First-principles data

A neutral Nb vacancy in HfTa2Nb2W12Os2 (Cmmm) (Nb-rich) was studied in r2SCAN, where its defect formation energy equals 4.00 eV. TaRu3C (Pm-3m) was studied in PBEsol, where its ΔH_f equals -0.10 eV atom⁻¹. Ta3Mo18Tc4S47 (P3) was studied in r²SCAN+rVV10, where its mean atomic volume equals 18.0 Å^3/atom. Within r2SCAN, WTc3C2 (P-6m2) is found to have a net magnetization of 0.00 μB/atom. Hg2InGa2AlS8 (P-4) was studied in HSE06+D3, where its mean atomic volume equals 22.3 Å^3/atom. KLaCo3Ge3 (P4/nmm) was studied in r²SCAN+rVV10, where its max. atomic moment equals 1.29 μB, its saturation magnetisation μ_0M_s equals 0.00 T, its Fermi-level spin polarization magnitude equals 0.00 % and its energetic preference for ferromagnetism over the lowest-lying alternative ordering equals -34 meV per magnetic atom. Within r2SCAN, Ce2Y (P6/mmm) is found to have a ΔH_f of 0.07 eV atom⁻¹. MgBe3Te4 (Pmn2_1) (carriers: holes) was studied in HSE06 without spin-orbit coupling, averaged at 300 K, over all directions, where its HSE06 mean hole effective mass without spin-orbit coupling equals 0.65 m_e. Ta12Au6N5 (C2/m) was studied in r2SCAN, where its ΔH_f equals -0.66 eV atom⁻¹. Within HSE06, SiC (Pbca) is found to have a mean atomic volume of 10.4 Å^3/atom. Experiment gives SiC (R3m) a volume of 10.36 Å³/atom (diffraction). Within r2SCAN, the (001) surface plane of Mn4ZnC2 (Pnma) is found to have a WF of 3.95 eV. K2BeH4 (Pnma) was studied in r2SCAN, where its net magnetization equals 0.00 μB/atom. Within HSE06, NaSi6N4 (Cc) is found to have a calculated VBM–CBM gap of 1.61 eV. Within r2SCAN, ZnAl2P2S (Imm2) is found to have a calculated minimum vertical gap between the valence and conduction bands of 2.26 eV. Within r²SCAN+rVV10, CdInP2 (P-4m2) is found to have a ΔH_f of -0.04 eV atom⁻¹. Within r²SCAN+rVV10, the (01-11) surface plane of Na4Sn3GeP4 (P3m1) (remark: may be polar) is found to have a specific surface energy of 0.68 J/m^2. Within r2SCAN, the (201) surface of NiGe2 (P4/mbm) (no spin) is found to have a specific surface energy of 0.89 J/m^2. Within r²SCAN+rVV10, LiBaMg3Te4I (P2_13) is found to have a net magnetization of 0.00 μB/atom. Within PBEsol, LaHf2N3 (P-3m1) is found to have a specific surface energy of the easiest face in its most favourable termination of 1.43 J/m^2 and an electron work function for the energetically most favorable surface orientation and termination of 2.07 eV. Within r²SCAN+rVV10, LiHCO3 (P21) is found to have an incompressibility of 38 GPa. The (001) surface plane of Zn2AlO2(BO3) (Pbam) was studied in r2SCAN (remark: may be polar), where its specific surface energy equals 1.54 J/m^2. Ca3N4 (P-1) was studied in r2SCAN, where its mass density equals 2.72 g/cm3, its energy relative to the most stable decomposition products equals -1 meV per atom and its cohesive energy per atom equals 4.40 eV atom⁻¹. CsLiMoO4 (lithium cesium molybdate) (F-43m) was studied in DD-r²SCANH with spin-orbit coupling, where its excess of the smallest direct bandgap over the fundamental bandgap at the DD-r2SCANH level equals 0.00 eV. The (10-10) surface plane of MAX-phase chromium aluminum carbide was studied in r2SCAN, where its WF equals 4.45 eV. Within r2SCAN, the (20-1) surface of FeCr2S4 (C2/m) is found to have a ΔE_ads of undissociated H2 at the r²SCAN level of -0.15 eV. Within r²SCAN+rVV10, MgCdSiS4 (I-4) is found to have a ΔH_f of -1.03 eV atom⁻¹. Within r2SCAN, Lu4TaC4 (C2/m) is found to have a mean atomic volume of 15.2 Å^3/atom. NaSr4GdYAl(BO3)6 (P1) was studied in r2SCAN (remark: the magnetic order is undecided), where its max. atomic moment equals 6.88 μB. Within G₀W₀@r²SCAN (with r²SCAN's spin-orbit coupling added), HgCd4Te5 (R3m) is found to have a calculated spin-orbit-corrected G0W0 minimum direct gap of 0.86 eV and a calculated G₀W₀+SOC gap difference E_g(direct) − E_g(fundamental) of 0.00 eV. Y4ThN5 (I4/m) was studied in r2SCAN, where its ΔH_f equals -1.92 eV atom⁻¹. Within r²SCAN+U+rVV10, the (210) surface of CrOF3 (P41) is found to have a specific surface energy of 0.39 J/m^2. Within r2SCAN, Hf4Pb2C3 (R-3m) is found to have a mass density of 12.53 g/cm3, an energy relative to the most stable decomposition products of 20 meV per atom, a cohesive energy per atom of 6.80 eV atom⁻¹ and a DOS at the Fermi level of 0.23 per eV per atom.